At the r2SCAN+SOC level, a neutral V_Pt center in MgPtCu4 (F-43m) (pure-element reservoirs, 24-atom supercell) shows a formation energy of 2.22 eV.
At the SevenNet-l3i5 (machine-learned potential) level, the (110) surface of LaZn4 (Cmcm) (21.3 Å thick layer) (remark: doubtful) shows a surface energy of 0.67 J m-2.
At the DFT (r2SCAN) level, a neutral Rh vacancy in RhCuZn6 (Pmm2) (32-atom cell) shows a density of states within about 0.4 eV of the Fermi energy of 0.285 states/eV per atom.
According to hybrid DFT (HSE06), a neutral Ba interstitial in KBaSb (P31m) (27-atom cell) (remark: doubtful: the moment doesn't fit the electron count, so bands are partly filled on this k-mesh) has a computed largest energy gap near the Fermi level of 0.675 eV, a computed energy gap between occupied and unoccupied states of 0.000 eV, a cell spin magnetic moment of 1.75 Bohr magnetons and a maximum atom-resolved spin moment of 0.073 Bohr magnetons.
At the DFT (r2SCAN) level, SnGe2As4 (P-42m) shows a unit-cell edge length a of 5.532 Å and a cell parameter along the c axis of 5.718 Å.
At the hybrid DFT (HSE06) level, FeCo4Pd5PtCu (Pm) (remark: doubtful: the cell isn't fully relaxed) shows a heat of formation of -0.40 eV atom⁻¹.
According to MACE-MPA-0 (machine-learned potential), VSn2PtS8 (Cm) (remark: doubtful: it includes the strain energy of another functional's geometry) has a heat of formation of -0.43 eV atom⁻¹.
According to AM05, a Cu_Rh center in Rh2Pd (I4/mmm) (1/18 substitution) has a density of states within about 0.4 eV of the Fermi energy of 1.616 states/eV per atom.
According to r2SCAN+rVV10, a Bi_Se center (next to 1 Ca, 4 Mg and 1 Mn) in CaMg2MnSe4 (Fmmm) (1/16 substitution) has a computed largest energy gap near the Fermi level of 0.733 eV and a computed energy gap between occupied and unoccupied states of 0.117 eV.
According to DFT (r2SCAN), a neutral V_Co center (next to 4 Co and 8 Ni) in CoNi (Pmmn) (24-atom host supercell) has a density of states within about 0.4 eV of the Fermi energy of 0.890 states/eV per atom, a DOS spin polarization near E_F of -69.43 %, a cell spin magnetic moment of 28.36 Bohr magnetons and a maximum atom-resolved spin moment of 1.956 Bohr magnetons.
According to r2SCAN+D4, a P_S center in LiLuS2 (R-3m) (1/14 substitution) has a substitution energy E_sub of 3.53 eV.
At the HISS level, a slab cut parallel to the (100) plane of Na4InBr5 (film thickness ~14 Å, {310}-oriented with respect to the parent cubic axes, K in place of the outermost Na) shows a computed lowest direct band-gap energy E_dir of 3.105 eV.
At the DFT (PBEsol) level, the (110) surface of TiVRuSn (F-43m) (6.7 Å thick layer) shows a surface energy of 2.01 J m-2.
As measured, bulk SmSF (P4/nmm) has a band gap of 2.53 eV (optical absorption edge). At the hybrid DFT (HSE06) level, the (100) surface of SmSF (P4/nmm) (3.9 Å thick layer) (remark: doubtful) shows a computed E_gap of 2.39 eV.
According to hybrid DFT (HSE06), the (100) surface of sodium nickel dioxide (Pmmn) (5.6 Å thick layer) has a computed E_gap of 1.60 eV.
According to optPBE-vdW, the (110) surface of Cs5HF4 (I4/m) (6.7 Å film) has a computed lowest direct band-gap energy E_dir of 2.450 eV.